Calculated properties

Q: What does r²SCAN give for the neodymium tantalum oxide NdTaO4 (P2/c, No. 13)?
A: The static k value is 14.9.
Experimentally, NdTaO4 (M-type fergusonite, I2/a, C2/c) has a static permittivity of 18.7 (ceramic, 300 K, infrared reflectivity fit).